First-principles data

HfPtSe2Te2 (P3m1), Sb substituting for Te (next to 3 Pt), 1 in 8 by r2SCAN+D3(BJ) => lattice parameter a 3.878 angstrom, c-axis lattice parameter 11.75 angstrom, avg. dopant–NN distance (3 neighbors) 2.632 angstrom, volumetric strain based on volume per atom -2.334 %
Ga2BiSe4 (P4/nnc), Al substituting for Ga (site 1 of 2), 1 in 8 by LDA => computed widest band gap in the vicinity of the Fermi level 1.866 eV, computed gap between the highest occupied and lowest unoccupied levels 1.866 eV
rhombohedral elemental antimony (10-11) surface (R-3m, rhombohedral), 10.8 Å film by PW91 => work function φ 4.47 eV; vs observed: Sb (R-3m): work function 4.7 eV
NaBaSrO6Cl (F-43m, cubic) by GGA-PBEsol => formation energy -1.38 eV/atom
AgAu (R-3m, rhombohedral), Cd-for-Ag substitution (Cd_Ag), 1 in 16 by GGA-PBEsol => DOS within ~0.4 eV of EF 0.288 states/eV per atom
NaCl-type caesium iodide (001) surface, 3.8 Å film by LDA => E_surf 0.16 J m-2
ordered Cd0.5Zn0.5Se0.5Te0.5 (P3m1, trigonal) by GGA-PBEsol => computed widest band gap in the vicinity of the Fermi level 0.685 eV, computed gap between the highest occupied and lowest unoccupied levels 0.685 eV
sodium sulfhydrate (P2_1/m, monoclinic), neutral H monovacancy (V_H), 36-atom cell by GGA-PBEsol => total spin magnetic moment of the cell 0.997 μB, largest single-site spin moment (m_max) 0.405 μB
AuZn (10-10) surface (P6_3/mmc, hexagonal), 3.4 Å film by rev-vdW-DF2 => work function φ 4.47 eV
BaTiSi3O9 (P-6c2, hexagonal) by r²SCAN => lattice parameter a 6.654 angstrom, c-axis lattice parameter 9.808 angstrom; vs observed: a = 6.64, c = 9.754 Å (benitoite, low-pressure hexagonal, single crystal, 294 K, single-crystal X-ray diffraction)
NaTl-type LiZn (111) surface (Fd-3m, cubic), 7.0 Å film by GGA-PBEsol => work function φ 2.90 eV
indium monobismuthide (100) surface (P4/nmm, tetragonal), 7.4 Å film by GGA-PBE (remark: doubtful) => DOS within ~0.2 eV of EF 0.599 states/eV per atom
NiPt (11-20) surface (R-3m, rhombohedral), 4.0 Å film by MEAM (force field) => E_surf 1.98 J m-2
Heusler TiCo2Mn (110) surface (Fm-3m, cubic), 8.3 Å film by GGA-PBE (remark: doubtful) => DOS within ~0.2 eV of EF 0.768 states/eV per atom, spin polarisation near the Fermi level -12.17 %, largest single-site spin moment (m_max) 3.373 μB
TiSn2S4Se2 (C2/m), sheet, 2 layers by LDA => work function φ 6.02 eV
wurtzite boron monophosphide, As-for-P substitution (As_P), 1 in 18 by HSE06@PBE => computed widest band gap in the vicinity of the Fermi level 1.773 eV, computed gap between the highest occupied and lowest unoccupied levels 1.773 eV; vs observed: undoped BP (F-43m): band gap 2.1 eV (indirect)